TaSbO5 (space group Pm) by PW91 => cell volume per atom 14.1 A^3/atom
fluorite-type nickel disilicide by DFT (PBEsol) => cell volume per atom 13.1 A^3/atom; vs observed: volume = 13.17 Å³/atom (diffraction)
Al₂PBi (space group R3m), biaxially strained by +1.5% in the (112̄0) plane, cell otherwise fixed by DFT (PBE) => ⟨d_NN⟩ 2.511 Å, shortest P nearest-neighbour distance 2.411 Å, longest P–X distance (X = first-shell neighbor) 2.551 Å
Zn₂SSe (space group P3m1), (0001) in-plane biaxial strain of -1.5% by revPBE+D3 => cell volume per atom 20.3 A^3/atom
PbHgS₂ (space group R3̄m) by DFT (PBEsol) => a-axis length 4.048 Å, unit cell dimension c 19.35 Å, calculated density 8.562 g cm⁻³, ⟨d_NN⟩ 2.803 Å
PbZn₃Se₂Te₂ (space group Cm), (010) in-plane biaxial strain of -2.4% by DFT (PBEsol) => cell volume per atom 26.9 A^3/atom
TaWC2 (space group P4/mmm) by DFT (PBE) => density of states within about 0.2 eV of the Fermi energy 0.394 states/eV per atom, average band velocity magnitude at E_F 8.497 10⁵ m/s
SnC (tin monocarbide) (space group P6₃mc) by MS2 (remark: doubtful: it includes the strain energy of another functional's geometry) => E_f 0.74 eV/atom
SiGe (space group P3̄m1) by DFT (PBE) => G_VRH 53.65 GPa, polycrystalline Young's modulus (Hill) 129.5 GPa, c11 153.4 GPa, c12 40.28 GPa, c13 24.97 GPa, c33 175.3 GPa
BaPbHf₂O₆ (space group P4/mmm) by DFT (PBEsol) => a-axis length 4.127 Å, unit cell dimension c 8.251 Å, calculated density 9.422 g cm⁻³, ⟨d_NN⟩ 2.230 Å
quaternary Heusler CrFeCoGa by DFT-LDA (remark: doubtful: the cells may be in different spin or electronic states, so their differences needn't come from the stated change) => cell volume per atom 11.0 A^3/atom
Hf₃TaN₄ (space group R3̄m) by vdW-DF-cx => E_f -1.93 eV/atom